Calculations on a two-dimensional crystal of WMoTe$_4$ with GGA-PBE yield an ionization energy of 4.74 eV.
When CaF2 (Pnma) is measured, a = 6.018, b = 3.614, c = 7.023 Å (single crystal, single-crystal X-ray diffraction, on the paper's own axes). When CaF2 (Fm-3m) is measured, the density is 3.18 g/cm³ (natural). With r²SCAN, we obtain for cotunnite-type calcium difluoride a lattice parameter a of 5.937 Å, a lattice parameter b of 3.564 Å, a unit-cell edge length c of 6.996 Å, a density ρ of 3.503 g/cm³, an average nearest-neighbor distance of 2.318 Å and a shortest Ca–neighbor distance in the first coordination shell of 2.291 Å.
Calculations on Li$_3$Ti$_8$O$_{16}$ [P-4m2] with GGA-PBEsol yield a density of states within about 0.4 eV of the Fermi energy of 0.287 states/eV per atom.
Calculations on Mg2BiSbN4 [I-4m2] with GGA-PBEsol yield a V/N of 12.4 Å³/atom.
With HSE, we obtain for Pb$_2$CdSn$_3$Te$_6$ [P4/mmm] a calculated VBM–CBM gap of 0.00 eV.
Calculations on VMn$_2$Tl [Fm-3m] with GGA-PBEsol (remark: doubtful) yield a Debye temperature from elastic constants of 202.8 K.
When ZrGeO4 (I41/a) at ambient pressure is measured, the highest zone-centre phonon is 802 cm⁻¹ (powder, Raman spectroscopy). Calculations on zirconium orthogermanate [I-4m2] (at 6 GPa) with SevenNet-0+D3(BJ) (machine-learned potential) (remark: without LO-TO splitting) yield a highest phonon wavenumber at q = 0 (without LO–TO splitting) of 742 cm-1.
With GGA-PBE, we obtain for lanthanum scandium oxide [C2/m] (at 3 GPa) (remark: doubtful) a CBM effective mass of 1.56 m_0.
With GGA-PBEsol, we obtain for MnFe$_2$Co$_3$ [Cmmm] (remark: doubtful: it includes the strain energy of another functional's geometry) a heat of formation of 0.00 eV atom⁻¹.
With MACE-MPA-0 (machine-learned potential), we obtain for MgVO3 [Cmcm] (remark: without LO-TO splitting) a highest phonon wavenumber at q = 0 (without LO–TO splitting) of 939 cm-1.
Experiment gives CoFe (Pm-3m) an ordered moment of 2.9 μB (for Fe, ordered alloy, neutron diffraction and magnetometer). With WC, we obtain for CsCl-type CoFe a density of states within about 0.2 eV of the Fermi energy of 0.679 states/eV per atom, a ⟨v$_F$⟩ of 4.013 10⁵ m/s, a spin polarisation in the vicinity of the Fermi level of -54.49 % and a maximum atom-resolved spin moment of 2.765 μB.
With rVV10, we obtain for a sheet of PbSe a calculated smallest direct gap of 1.210 eV.
With GGA-PBE, we obtain for InAlO$_3$ [Pm-3m] a density ρ of 6.139 g/cm³, an average nearest-neighbor distance of 2.012 Å, a lattice parameter a of 3.717 Å and an In-site bond length averaged over the 12 nearest neighbours of 2.628 Å.
With PET-OMat-S (machine-learned potential), we obtain for NaSmNi4Si2 [P-6m2] a second-order elastic constant C$_{44}$ of 16.34 GPa, a Voigt-Reuss-Hill Poisson ratio ν$_{VRH}$ of 0.302, a longitudinal wave speed c$_L$ in a polycrystal of 4.543 km/s, a S-wave velocity of the polycrystalline material of 2.421 km/s and a Debye temperature from elastic constants of 313.5 K.
Calculations on wurtzite gallium mononitride [P6$_3$mc] (biaxially strained by -1% in the (0001) plane) with Stillinger-Weber (force field) yield a lowest Γ-point phonon frequency excluding acoustic modes (imaginary reported as negative) of 172.6 cm-1.
With PET-MAD-S 1.6 (machine-learned potential), we obtain for Sc$_5$Al$_3$N$_8$ [P3m1] a lowest Γ-point phonon frequency excluding acoustic modes (imaginary reported as negative) of 120.7 cm-1.
Calculations on a sheet of SnGeS4 with LAK yield an electron affinity (EA) of 5.33 eV.
When HfO2 (monoclinic, P21/c) is measured, the band gap is 5.7 eV. With GW (G0W0@PBEsol), we obtain for hafnium(IV) oxide [P4$_2$/nmc] a calculated VBM–CBM gap of 6.22 eV.
With GGA-PBEsol, we obtain for Zn$_3$Pt$_3$Si$_2$ [Pmmm] (at 8 GPa) a longest Si bond length in the first coordination shell of 2.759 Å and a relative volume change of -4.048 %.
With GGA-PBE, we obtain for NaLiS2 [P3m1] a lattice parameter a of 4.227 Å, a unit-cell edge length c of 20.54 Å, a density ρ of 1.966 g/cm³ and an average nearest-neighbor distance of 2.456 Å.
Calculations on NbSnS$_2$Se$_2$ [P3m1] ((0001) biaxial strain, ε$_∥$ = +1.6%, ε$_⊥$ = 0) with rev-vdW-DF2 yield a density of states within about 0.2 eV of the Fermi energy of 0.457 states/eV per atom, a strain energy per atom of 5.436 meV/atom and a ⟨σ$_∥$⟩ (tension positive) of 2.372 GPa.
When Rb2MnTe2 (Ibam) is measured, a = 7.667, b = 14.571, c = 6.996 Å (diffraction, on the paper's own axes). Calculations on Rb$_2$MnTe$_2$ [Ibam] (biaxially strained by -0.75% in the (001) plane) with GGA-PBEsol yield a lattice parameter a of 7.493 Å, a lattice parameter b of 14.42 Å, a unit-cell edge length c of 7.015 Å, a density ρ of 4.215 g/cm³, an average nearest-neighbor distance of 3.083 Å and a shortest Te–neighbor distance in the first coordination shell of 2.717 Å.
With DFT-LDA, we obtain for a 2D sheet of Mo2ReS5Se (+0.8% biaxial strain in its plane) (remark: doubtful) a density of states within about 0.2 eV of the Fermi energy of 0.389 states/eV per atom.
Calculations on copper [Cmcm] with AM05 (remark: doubtful: it includes the strain energy of another functional's geometry) yield a ΔE relative to P63/mmc of 163.8 meV/atom.
With PBE+D3(BJ), we obtain for BiSb3Se4Te2 [Pm] (-3% biaxial strain in the (001) plane) (remark: doubtful: the gap is so narrow that the bands may be inverted) a hole effective mass m$_h$* harmonically averaged over directions of 0.132 m_0.
Calculations on NbW$_3$S$_8$ [Pmm2] with PBE+D3(BJ) yield a lattice parameter a of 3.191 Å, a lattice parameter b of 11.98 Å, a unit-cell edge length c of 5.533 Å, a density ρ of 7.074 g/cm³, an average nearest-neighbor distance of 2.413 Å and a shortest Nb–neighbor distance in the first coordination shell of 2.436 Å.
Calculations on BiTeCl [P63mc] with PBE+D3(BJ) (remark: without LO-TO splitting) yield a highest phonon wavenumber at q = 0 (without LO–TO splitting) of 194 cm-1.
With GGA-PBEsol, we obtain for MgPbS2 [P4/mmm] (remark: without LO-TO splitting) a highest phonon wavenumber at q = 0 (without LO–TO splitting) of 206 cm-1.
With GGA-PBEsol, we obtain for NbW$_2$MoSi$_8$ [Cmmm] (biaxially strained by -1.5% in the (100) plane) a V/N of 13.3 Å³/atom.
With r²SCAN, we obtain for Sc2O3 [P-3m1] a hole effective mass m$_h$* harmonically averaged over directions of 0.841 m_0.
With MACE-MPA-0+D3(BJ) (machine-learned potential), we obtain for Pb$_2$HfTiO$_6$ [P4mm] (-1% strain applied along the [001] axis) a strain energy per atom of 0.453 meV/atom and a tension-positive uniaxial stress of -1.116 GPa.
With SevenNet-0 (machine-learned potential), we obtain for InGa2AlSb4 [Pmm2] (-1.5% biaxial strain in the (100) plane) a V/N of 31.3 Å³/atom.